Simulation summary

formula  symmetry  case  lab value  method  result
TiWNi2Si4  P2/m  at 2 GPa  -  DFT (PBE)  unit-cell parameter a 4.524 Å; b 3.379 Å; unit-cell parameter c 6.939 Å; density 7.223 g/cm3; average nearest-neighbor distance 2.408 Å; shortest Ni nearest-neighbour distance 2.341 Å
rocksalt HfC  Fm-3m  -  a = 4.64 Å, density 12.7 g/cm³ (cubic)  DFT (PBE)  unit-cell parameter a 4.657 Å; density 12.53 g/cm3; average nearest-neighbor distance 2.329 Å
TiVO4  Cmmm  -  -  DFT (PBEsol)  unit-cell parameter a 6.441 Å; b 6.502 Å; unit-cell parameter c 2.877 Å; density 4.488 g/cm3; average nearest-neighbor distance 1.920 Å
MnVBiSb  P3m1  at 2 GPa  -  DFT (PBEsol)  unit-cell parameter a 3.962 Å; unit-cell parameter c 5.837 Å; density 9.136 g/cm3; average nearest-neighbor distance 2.687 Å; mean Bi-site bond distance (CN = 6) 2.746 Å
Ca2ScMnO5  Ima2  -  -  PBE+U  unit-cell parameter a 15.14 Å; b 5.728 Å; unit-cell parameter c 5.669 Å
GeAs2S2Te2  R3m  -  -  rev-vdW-DF2  unit-cell parameter a 3.887 Å; unit-cell parameter c 38.16 Å; density 5.406 g/cm3; average nearest-neighbor distance 2.698 Å
Bi2Sb  C2/m  +1% uniaxial strain along [001]  unstrained Bi2Sb (R-3m): density 8.886 g/cm³ (287.15 K, specific gravity of Bi-Sb alloy)  DFT (PBEsol)  unit-cell parameter a 8.005 Å; b 4.445 Å; unit-cell parameter c 11.13 Å; density 9.058 g/cm3; average nearest-neighbor distance 3.003 Å; shortest Sb nearest-neighbour distance 2.953 Å
TaNbC  P3m1  +1.5% uniaxial strain along [0001]  -  DFT (PBE)  unit-cell parameter a 3.119 Å; unit-cell parameter c 25.27 Å; density 11.15 g/cm3; average nearest-neighbor distance 2.199 Å; shortest Ta nearest-neighbour distance 2.195 Å; maximum distance from Ta to its first-shell neighbors 2.202 Å
CaFe2Mn2O8  C2/m  -  -  PBE+U  unit-cell parameter a 12.68 Å; b 3.002 Å; unit-cell parameter c 9.358 Å; β (conventional cell) 128.5 degrees
W5Ni4Sb4  I4/m  -  -  DFT (PBE)  unit-cell parameter a 9.982 Å; unit-cell parameter c 4.365 Å
HfTaMoC3  P-3m1  -2.25% uniaxial strain along [11-20]  -  r2SCAN meta-GGA  unit-cell parameter a 3.170 Å; unit-cell parameter c 15.59 Å; density 12.20 g/cm3; average nearest-neighbor distance 2.208 Å; shortest Ta nearest-neighbour distance 2.212 Å; maximum distance from Ta to its first-shell neighbors 2.237 Å
In4AlGaAs2Sb4  Cm  -1% biaxial strain in the (010) plane  -  DFT (PBEsol)  unit-cell parameter a 7.557 Å; b 13.38 Å; unit-cell parameter c 7.559 Å; density 5.508 g/cm3; average nearest-neighbor distance 2.602 Å; shortest Al nearest-neighbour distance 2.522 Å
WTi3Si4  Pmm2  -1% uniaxial strain along [001]  -  r2SCAN meta-GGA  unit-cell parameter a 3.025 Å; b 8.125 Å; unit-cell parameter c 4.787 Å; density 6.207 g/cm3; average nearest-neighbor distance 2.616 Å; shortest Si nearest-neighbour distance 2.593 Å
PdNi  P-3m1  -3% biaxial strain in the (0001) plane  -  DFT (PBEsol)  unit-cell parameter a 2.566 Å; unit-cell parameter c 8.649 Å; density 11.12 g/cm3; average nearest-neighbor distance 2.493 Å; shortest Ni nearest-neighbour distance 2.419 Å; maximum distance from Ni to its first-shell neighbors 2.621 Å
MgCuSn  F-43m  -  a = 6.22 Å  DFT (PBE)  unit-cell parameter a 6.248 Å; density 5.625 g/cm3; average nearest-neighbor distance 2.705 Å
CsMn2P2  I4/mmm  -0.75% biaxial strain in the (110) plane  unstrained CsMn2P2 (I4/mmm): a = 4.095, c = 14.204 Å (298 K, X-ray powder diffraction)  DFT (PBE)  unit-cell parameter a 3.807 Å; unit-cell parameter c 14.68 Å; density 4.756 g/cm3; average nearest-neighbor distance 2.541 Å; shortest Mn nearest-neighbour distance 2.271 Å; maximum distance from Mn to its first-shell neighbors 2.271 Å